Ca3AuN (space group Pm-3m), compare: mixture by PBEsol => volume in PBEsol 21.66 Å³ per atom, formation energy in PBEsol -0.782 eV per atom; vs lab value: volume = 22.42 Å³/atom (diffraction)